Simulation summary

ScGaAl$_{2}$N$_{4}$ (No. 99), pressure: 6 GPa by r²SCAN => average volume per atom 9.2 Å3/atom
MgZn3O4 (P-4m2) by vdW-DF2 => average volume per atom 12.9 Å3/atom
CaTe (P63/mmc) by r²SCAN+SOC => average volume per atom 32.8 Å3/atom [observed: CaTe (Fm-3m): volume 31.93 Å³/atom (diffraction)]
InGeGaTe$_{3}$ (No. 107), under biaxial strain of -1% in the (100) plane by HSE06 => average volume per atom 27.7 Å3/atom
B$_{2}$AsSb (No. 160), under biaxial strain of +1.6% in the (0001) plane by WC => average volume per atom 16.6 Å3/atom
K$_{2}$Ag$_{4}$BiAs (No. 25) by r²SCAN => average volume per atom 28.0 Å3/atom
CSi7 (R3m) by PET-MAD-S 1.6 (machine-learned potential) => average volume per atom 17.6 Å3/atom
TiTaMo$_{2}$ (No. 225) by LDA => average volume per atom 15.4 Å3/atom
KCuS (No. 194) by HSE06 => average volume per atom 22.0 Å3/atom
BaF$_{2}$ (No. 189) by r²SCAN => average volume per atom 17.8 Å3/atom [observed: BaF2 (Fm-3m): volume 19.86 Å³/atom (diffraction)]
Cd$_{2}$SiTe$_{4}$ (No. 121) by r²SCAN => average volume per atom 34.9 Å3/atom
LaPdIn$_{2}$Si (No. 44) by r²SCAN => average volume per atom 22.2 Å3/atom
CaPd$_{2}$AsP$_{3}$ (No. 44), under biaxial strain of +1.2% in the (001) plane by HSE12 => average volume per atom 20.0 Å3/atom
Ta$_{3}$MoAu$_{2}$ (No. 38) by HSE06 => average volume per atom 17.2 Å3/atom
CoB (No. 63) by HSE06 => average volume per atom 7.5 Å3/atom [observed: CoB (Pnma): volume 7.86 Å³/atom (diffraction)]
HfTiCSb (No. 186) by r²SCAN => average volume per atom 16.1 Å3/atom